vacancy-ordered double perovskite rubidium hexabromostannate in Fm-3m | MACE-MPA-0 (machine-learned potential) | volume 37 Å³/atom
ordered Hf0.25Zr0.25Ti0.5O2 in C222 | PBEsol | lattice constant a 5.491 Å | lattice constant b 10.09 Å | lattice constant c 5.492 Å | density 5.389 g/cm³ | mean distance to the nearest neighbour 1.979 Å | shortest distance from O to its first shell of neighbours 1.967 Å
ordered Hf0.5Zr0.5N in C2/m, +0.8% equibiaxial strain in (010) | PBE | calculated band gap 0.0 eV
Sr2TiPbO6 in P4/mmm, pressure: 3 GPa | PBE | lattice constant a 4.099 Å | lattice constant c 8.148 Å | density 6.382 g/cm³ | mean distance to the nearest neighbour 2.152 Å | shortest distance from Pb to its first shell of neighbours 2.050 Å | longest distance from Pb to its first shell of neighbours 2.177 Å
stannite copper cadmium tin selenide | PBEsol+D3(BJ) | volume 23 Å³/atom [lab value: volume 24.26 Å³/atom (diffraction)]
ordered InSb0.75P0.25 in P-43m | PBE | lowest optical phonon at the zone centre (negative if imaginary) 40.24 cm⁻¹
Cr4OS3Cl4 in Pmm2 | HSEsol | magnetic moment 1.0 μB/atom
Sc2InN3 in P4/mmm, under uniaxial strain of +4.5% in the [001] direction | HSEsol (remark: doubtful: the step to a band edge, which was taken from another method's bands, may not hold here) | calculated band gap 1.2 eV
TaMoN2 in P-6m2 | RPBE | density of states within about 0.2 eV of the Fermi level 0.412 states/eV per atom
ordered AgIn0.5Ga0.5Te2 in Ama2, +2% equibiaxial strain in (001) | PBE | lattice constant a 9.328 Å | lattice constant b 9.299 Å | lattice constant c 12.56 Å | density 5.551 g/cm³ | mean distance to the nearest neighbour 2.737 Å | shortest distance from Te to its first shell of neighbours 2.694 Å
K2SeBr6 (potassium hexabromoselenate) in Fm-3m, under uniaxial strain of -0.5% in the [110] direction | PBE0 | calculated band gap 3.1 eV
WMo2S6 in Cm | vdW-DF2 (remark: doubtful) | electron effective mass 0.63 m_e
AgO (silver(II) oxide) in P4_2/mmc, -0.8% equibiaxial strain in (001) | LDA | density of states within about 0.2 eV of the Fermi level 0.452 states/eV per atom | mean Fermi velocity 3.514 10⁵ m/s
Fe5Co3Ni2 in P4/mmm | WC (remark: doubtful: it includes the strain energy of another functional's geometry) | formation energy 0.0 eV/atom
SrRuO3 in I4/mcm, +3% uniaxial strain along [001] | LDA | density of states within about 0.2 eV of the Fermi level 0.693 states/eV per atom | spin polarisation near the Fermi level -9.52 % | largest spin moment on one atom 0.759 μB [lab value: SrRuO3 (Pnma): ordered moment 1.4 μB (for Ru, at a low temperature, by neutron diffraction, on a powder)]
VMo2GeSi5 in I4mm | PBE | formation energy -0.4 eV/atom
Na6MnTe4 in P63mc, spins alternating (0001) planes | RPBE | magnetic moment 0.0 μB/atom
YAlSe3 in P6_3/mmc | PBEsol | formation energy -1.2 eV/atom
WMoS2Se2 in Pm | GFN1-xTB (tight binding) | volume 18 Å³/atom
Li4SrS2Br2 in P4/mmm | PW91 | calculated band gap 2.7 eV
ordered Ta0.5Nb0.5Bi in Pc | PBEsol | mean distance from the Bi site to its 6 nearest neighbours 2.855 Å
TaVO5 in I4mm | PW91 | volume 17 Å³/atom [lab value: TaVO5 (Pnma): volume 16.19 Å³/atom (diffraction)]
Ca2CdMn2O7 in Cmcm | PBE+U | volume 12 Å³/atom
PbWS2Te2 in P3m1 | rev-vdW-DF2 | density 8.157 g/cm³ | mean distance to the nearest neighbour 2.858 Å | lattice constant a 3.276 Å | lattice constant c 15.56 Å | mean distance from the Pb site to its 12 nearest neighbours 3.429 Å
BaBe3O4 in P-62c | PBE0@PBE | calculated smallest direct gap 6.699 eV
Cd7S5Se2 in R3m | PBEsol | volume 26 Å³/atom
IrS2 (iridium disulfide) in Pnnm | revPBE | formation energy -0.3 eV/atom [lab value: IrS2 (Pnma): formation enthalpy -138 kJ/mol, or -0.4768 eV/atom]
ordered Sn0.5Si0.5O2 in Cmmm, -3% equibiaxial strain in (001) | PBEsol (remark: without LO-TO splitting) | highest zone-center phonon 890 cm-1
YScAl2O6 in P-3m1 | GW (G0W0 from PBEsol) | calculated band gap 5.6 eV
BaSrHfPbO6 in Pmm2 | PBE (remark: without LO-TO splitting) | highest zone-center phonon 731 cm-1
MnFeF4 in Cmmm | HSE06 | largest spin moment on one atom 4.223 μB
ZnSiSe3 in Cm, pressure: 2 GPa | HSE06@PBE | calculated band gap 1.1 eV